DFT results

## Pd2HfAl (space group P4/mmm, tetragonal), at the lattice parameters of MgHfPd2
WC results
electronic density of states near the Fermi level (within about 0.2 eV): 0.743 states/eV per atom
average Fermi velocity: 4.781 10⁵ m/s

## Zn2Sn2AsBiSb2 (space group C2, monoclinic)
DFT-HSE06 results
ΔHf: -0.11 eV atom⁻¹

## Au2BaSi2 (space group I4/mmm, tetragonal)
vdW-DF-cx results
calculated energy band gap: 0.00 eV

## Hg2MgSSe2 (space group P3m1)
DFT-HSE06 results
calculated minimum direct energy gap: 0.499 eV
orientationally averaged effective hole mass (harmonic average): 0.194 m0

## SnTiBa2O6 (space group Fm-3m, cubic)
mBEEF results
ΔHf: -2.93 eV atom⁻¹

## GaGe5 (space group P-6m2)
HSE12s results
calculated energy band gap: 0.00 eV

## SnLi2I6 (space group R-3, rhombohedral)
DFT (LDA) results
compression modulus: 21 GPa

## Zn3MgSe2Te2 (space group P3m1, trigonal), pressure: 8 GPa
r2SCANh+SOC results
calculated energy band gap: 1.83 eV

## InTi2N (space group R-3m, rhombohedral)
DFT-r2SCAN results
electronic density of states near the Fermi level (within about 0.2 eV): 0.598 states/eV per atom
average Fermi velocity: 2.625 10⁵ m/s
intraband plasma frequency ωp (isotropic average): 3.362 eV
Drude plasma energy ħω_p along the c axis: 3.593 eV
ρ0λ along c: 13.58 10⁻¹⁶ Ω m²

## Al2Ga2PSb3 (space group Fmm2, orthorhombic)
DFT (LDA) results
mean atomic volume: 26.1 Å³ per atom

## stannite-type SnZnCu2Se4
DFT (LDA) results
mean atomic volume: 22.0 Å³ per atom
measured: volume = 22.93 Å³/atom (diffraction)

## Sr2TaNbO7 (space group Cm), -4.5% biaxial strain in the (001) plane
DFT-PBEsol results
static dielectric constant: 9.3